{"compound": "Mn2Ga2Se5", "space_group": "P-3m1", "method": "HSE06", "remark": "not the ground state; doubtful: it includes the strain energy of another functional's geometry", "formation enthalpy [eV atom⁻¹]": -0.82}
{"compound": "ZnI2", "system": "sheet", "method": "LDA", "CBM depth below vacuum [eV]": 4.23}
{"compound": "C8H24In2N2", "space_group": "P21/c", "system": "on the lattice of C8H24Al2N2", "method": "DD-RSH-CAM", "computed smallest valence-to-conduction band gap at the same k-point [eV]": 7.448}
{"compound": "Ba2Pt2Pd2As3", "space_group": "I-4m2", "method": "HSE06", "computed band gap [eV]": 0.00}
{"compound": "TaMo4Se10", "space_group": "P1", "system": "at 1.5 GPa", "method": "HSE06+D3(BJ)", "computed band gap [eV]": 0.00}
{"compound": "C14 Laves phase TiCr2", "system": "at 6 GPa", "method": "PBEsol", "mean atomic volume [A^3/atom]": 12.6, "observed": "TiCr2 (P63/mmc) at ambient pressure: volume 14.05 Å³/atom (diffraction)"}
{"compound": "ZrS2O8", "space_group": "C2/m", "system": "on the lattice of PtS2O8", "method": "r2SCAN+rVV10", "threshold energy for strong absorption (10 per micrometer) [eV]": 4.766, "reflectance R at λ = 589 nm [%]": 8.282, "refractive index at 589 nm": 1.808, "extinction coefficient k at 589 nm": 0.000, "refractive index at 193 nm": 1.893, "extinction coefficient k at 193 nm": 0.196}
{"compound": "Fe5Sn", "space_group": "P-3m1", "method": "MS-PBEl", "mean density of states in a window of roughly ±0.2 eV centred on E_F [states/eV per atom]": 0.611, "spin polarization near E_F [%]": -35.74, "largest single-site spin moment (m_max) [Bohr magnetons]": 2.642}
{"compound": "O3-LiCrO2", "system": "no spin", "method": "r2SCAN", "computed band gap [eV]": 0.00}
{"compound": "ZrTeHI", "space_group": "R3m", "method": "HSE06+D3(BJ)", "computed band gap [eV]": 1.73}
{"compound": "HfRh4Zn2Si", "space_group": "P4/mmm", "method": "optB88-vdW", "mean density of states in a window of roughly ±0.2 eV centred on E_F [states/eV per atom]": 0.222}
{"compound": "C2HgN2Te2", "space_group": "Cmce", "method": "mBEEF", "mean density of states in a window of roughly ±0.4 eV centred on E_F [states/eV per atom]": 0.354}